Simulation summary

2H-tin(IV) sulfide
functional: r2SCAN+D4
remark: without LO-TO splitting
top optical phonon: 345 cm-1
observed: highest zone-centre phonon 339 cm⁻¹ (single crystal, room-temperature far-infrared reflectivity)

delafossite LaCuO$_2$ (R-3m)
functional: vdW-DF-cx
remark: without LO-TO splitting
top optical phonon: 641 cm-1
observed: highest zone-centre phonon 652 cm⁻¹ (3-layer polytype, powder, Raman)

wurtzite InN (P63mc)
functional: r2SCAN0
remark: without LO-TO splitting
top optical phonon: 609 cm-1
observed: InN (F-43m): highest zone-centre phonon 457 cm⁻¹ (film, Raman scattering)

titanium trisulfide (P2$_1$/m)
functional: r2SCAN
remark: without LO-TO splitting
top optical phonon: 573 cm-1
observed: highest zone-centre phonon 556 cm⁻¹ (monoclinic, 300 K, Raman spectroscopy)

Nb2CAs MAX phase (P63/mmc)
functional: r2SCANh
remark: without LO-TO splitting
top optical phonon: 609 cm-1

rock-salt europium(II) sulfide
functional: optB88-vdW
remark: without LO-TO splitting
top optical phonon: 206 cm-1
observed: zone-centre TO phonon 186.5 cm⁻¹ (cubic, 2 K, IR measurement)

stibnite antimony sulfide
functional: RPBE
remark: it relaxed far from the starting structure; without LO-TO splitting
top optical phonon: 343 cm-1

zircon lutetium orthovanadate
functional: vdW-DF3-opt2
remark: without LO-TO splitting
top optical phonon: 900 cm-1
observed: highest zone-centre phonon 899 cm⁻¹ (Raman)

chalcopyrite silver thiogallate
functional: r2SCAN+D4
remark: without LO-TO splitting
top optical phonon: 367 cm-1
observed: highest zone-centre phonon 368.3 cm⁻¹ (E(TO) mode)

platinum diselenide (P-3m1)
functional: MS2
remark: without LO-TO splitting
top optical phonon: 236 cm-1

zinc-blende gallium(III) arsenide (F-43m)
functional: r2SCAN+D4
remark: without LO-TO splitting
top optical phonon: 269 cm-1
observed: highest zone-centre phonon 267.5 cm⁻¹ (zone-centre TO phonon)

cubic nickel(II) oxide
functional: BLYP
remark: without LO-TO splitting
top optical phonon: 302 cm-1
observed: highest zone-centre phonon 399 cm⁻¹ (at room temperature, by infrared reflectivity, on a single crystal)